Compound, System, Method, Atomic volume [A^3/atom], observed
cubic GaAs, at 2 GPa, GGA-PBE, 23.0, GaAs (F-43m) at ambient pressure: volume 22.59 Å³/atom (diffraction)